Calculations on InSbS4 (Cmmm) (at 4 GPa) with PBEsol yield a lattice parameter a of 8.171 Å, a unit-cell parameter b of 8.497 Å, a cell parameter along the c axis of 3.823 Å, a ρ of 4.565 g/cm³, a mean nearest-neighbour (NN) spacing of 2.494 Å and a minimum first-shell coordination distance d_min of S of 2.476 Å.
As measured, Li1 P1 S4 Zn1 (I-4) has a = 5.738, c = 8.914 Å (diffraction). With PBEsol, we obtain for Li1 P1 S4 Zn1 (No. 82) a lattice parameter a of 5.743 Å, a cell parameter along the c axis of 8.876 Å, a ρ of 2.627 g/cm³ and a mean nearest-neighbour (NN) spacing of 2.148 Å.
As measured, AlSb (F-43m) has a density of 4.28 g/cm³. With PBEsol, we obtain for wurtzite AlSb a lattice parameter a of 4.350 Å, a cell parameter along the c axis of 7.158 Å, a ρ of 4.212 g/cm³, a mean nearest-neighbour (NN) spacing of 2.668 Å, a minimum first-shell coordination distance d_min of Al of 2.668 Å and a longest Al–X distance (X = first-shell neighbor) of 2.678 Å.
Calculations on Sr2PtPd3As4 (Cm) (+2.4% biaxial strain in the (001) plane) with PBE yield a lattice parameter a of 11.44 Å, a unit-cell parameter b of 4.583 Å, a cell parameter along the c axis of 8.913 Å, a ρ of 7.718 g/cm³, a mean nearest-neighbour (NN) spacing of 2.693 Å and a minimum first-shell coordination distance d_min of Pt of 2.514 Å.